{"compound": "Rb3RhO2", "space_group": "P4_12_12, tetragonal", "method": "r2SCAN meta-GGA", "atomic volume [Å³ per atom]": 25.3}
{"compound": "SnSF2", "space_group": "P1, triclinic", "method": "r2SCAN+rVV10", "calculated bandgap [eV]": 0.90}
{"compound": "GeV2O7", "space_group": "R-3c", "method": "r2SCAN meta-GGA", "formation energy per atom [eV/atom]": -2.28}
{"compound": "CrTe", "space_group": "P63/mmc", "system": "(10-14) surface", "method": "r2SCAN meta-GGA", "surface energy per unit area [J/m²]": 0.49}
{"compound": "Zr3O", "space_group": "Pnna", "method": "r2SCAN meta-GGA", "formation energy per atom [eV/atom]": -1.49}
{"compound": "HfCo3", "space_group": "R-3m", "system": "(11-26) surface", "method": "r2SCAN meta-GGA", "surface energy per unit area [J/m²]": 2.40}
{"compound": "SnSi3", "space_group": "P6_3/mmc, hexagonal", "method": "r2SCAN meta-GGA", "magnetic moment [μB per atom]": 0.00}
{"compound": "PdTiS2", "space_group": "C2/m, monoclinic", "method": "r2SCAN+rVV10", "atomic volume [Å³ per atom]": 16.5}
{"compound": "Fe2AlVO6", "space_group": "R3", "method": "spin-polarised G0W0@HSE06 (with PBEsol+U's spin-orbit coupling added)", "splitting between majority- and minority-spin CBMs (HSE06-based G0W0, SOC included) [eV]": 0.27, "SOC-corrected G₀W₀ bandgap (HSE06 starting point) [eV]": 2.66, "E(lowest empty d) − E_CBM (G₀W₀/HSE06 + SOC) [eV]": 0.00}
{"compound": "Ir2WO6", "space_group": "P4_2/mnm, tetragonal", "method": "B3LYP", "calculated minimum direct energy gap [eV]": 1.08, "ρ_calc [g/cm^3]": 10.91, "energy relative to competing phases [meV atom⁻¹]": 70}
{"compound": "Cr2Se2S", "space_group": "Pbcn, orthorhombic", "method": "r2SCAN+rVV10", "ρ_calc [g/cm^3]": 5.34, "energy relative to competing phases [meV atom⁻¹]": 32, "cohesive energy [eV/atom]": 4.07}
{"compound": "molybdenum oxydichloride (MoOCl2)", "space_group": "Immm, orthorhombic", "method": "r2SCAN+rVV10", "atomic volume [Å³ per atom]": 19.4}
{"compound": "Ta3Al3Bi4", "space_group": "P3m1, trigonal", "method": "r2SCAN+rVV10", "ρ_calc [g/cm^3]": 10.41, "energy relative to competing phases [meV atom⁻¹]": 106, "cohesive energy [eV/atom]": 4.73, "D(E_F) [per eV per atom]": 0.66}
{"compound": "Nb2Cr4C3", "space_group": "C2/m, monoclinic", "method": "r2SCAN meta-GGA", "formation energy per atom [eV/atom]": -0.14}
{"compound": "CuBS2", "space_group": "Pna2_1, orthorhombic", "method": "HSE06 hybrid DFT", "calculated minimum direct energy gap [eV]": 3.50, "measured": "CuBS2 (I-42d): optical gap = 3.61 eV (at an unstated temperature, by diffuse reflectance, on a powder)"}
{"compound": "Cs2BaMn4P4", "space_group": "I4/mmm, tetragonal", "method": "r2SCAN+rVV10", "ρ_calc [g/cm^3]": 4.74, "energy relative to competing phases [meV atom⁻¹]": 8, "cohesive energy [eV/atom]": 3.74}
{"compound": "La2V5Sb3", "space_group": "Amm2, orthorhombic", "method": "r2SCAN+rVV10", "atomic volume [Å³ per atom]": 22.9}
{"compound": "Y12Ta5Te28", "space_group": "C2/m, monoclinic", "method": "the learned potential PET-MAD, at its own relaxed structure and not DFT's", "mean atomic volume of the MLFF-optimized structure [Å³ per atom]": 28.37, "E_f (MLIP energies, MLIP-relaxed geometries) [eV/atom]": -1.151, "MLIP energy above competing phases (MLIP-relaxed structures) [meV atom⁻¹]": 139}
{"compound": "CuAl2Sn2P5", "space_group": "I4/mmm, tetragonal", "method": "r2SCAN+rVV10", "atomic volume [Å³ per atom]": 17.8}
{"compound": "FeScAlCrTe6", "space_group": "Cm, monoclinic", "method": "r2SCAN+rVV10", "largest site-resolved magnetic moment [Bohr magnetons]": 3.31, "saturation magnetisation μ_0M_s [T]": 0.11, "abs((N_↑ − N_↓)/(N_↑ + N_↓)) at E_F [%]": 8, "energy by which FM order is favored over the best competing order [meV per magnetic atom]": -74}
{"compound": "MgFe3Cu2Al4", "space_group": "P4/mmm, tetragonal", "method": "r2SCAN+rVV10", "atomic volume [Å³ per atom]": 12.8}
{"compound": "Ga2RuOS2", "space_group": "I4/mmm, tetragonal", "method": "r2SCAN+rVV10", "atomic volume [Å³ per atom]": 13.7}
{"compound": "melilite-type Y2Be2SiO7(1 1 1)", "method": "r2SCAN meta-GGA", "remark": "may be polar", "surface energy per unit area [J/m²]": 1.64}
{"compound": "MgInZrN3", "space_group": "Pmma, orthorhombic", "method": "r2SCAN meta-GGA", "formation energy per atom [eV/atom]": -1.03}
{"compound": "Ca3Co5Al2Si5", "space_group": "Imm2, orthorhombic", "method": "r2SCAN meta-GGA", "modulus of elasticity in shear [GPa]": 61, "Young's modulus [GPa]": 154}
{"compound": "MnFe2Pd", "space_group": "Pmma, orthorhombic", "method": "r2SCAN meta-GGA", "ρ_calc [g/cm^3]": 8.41, "energy relative to competing phases [meV atom⁻¹]": 105, "cohesive energy [eV/atom]": 4.33, "D(E_F) [per eV per atom]": 0.52}
{"compound": "TiGeF6", "space_group": "R-3, rhombohedral", "system": "start: r²SCAN", "method": "GW (G0W0@r2SCAN)", "calculated bandgap [eV]": 7.83}
{"compound": "W6Ge", "space_group": "P4/nmm, tetragonal", "method": "r2SCAN meta-GGA", "ρ_calc [g/cm^3]": 17.77, "energy relative to competing phases [meV atom⁻¹]": 36, "cohesive energy [eV/atom]": 7.35, "D(E_F) [per eV per atom]": 0.36}
{"compound": "Ba2Mn2O5(1 1 0)", "space_group": "C2, monoclinic", "method": "r2SCAN meta-GGA", "remark": "may be polar", "surface energy per unit area [J/m²]": 1.03}
{"compound": "Co2MnGe", "space_group": "Fm-3m", "method": "r2SCAN meta-GGA", "magnetic moment [μB per atom]": 1.25, "measured": "saturation moment per atom = 1.28 μB"}
{"compound": "FeVO3", "space_group": "C2/m, monoclinic", "method": "r2SCAN meta-GGA", "modulus of elasticity in shear [GPa]": 42, "Young's modulus [GPa]": 117}
{"compound": "Ba2Mg3O5", "space_group": "Cmc2_1, orthorhombic", "method": "r2SCAN meta-GGA", "formation energy per atom [eV/atom]": -2.84}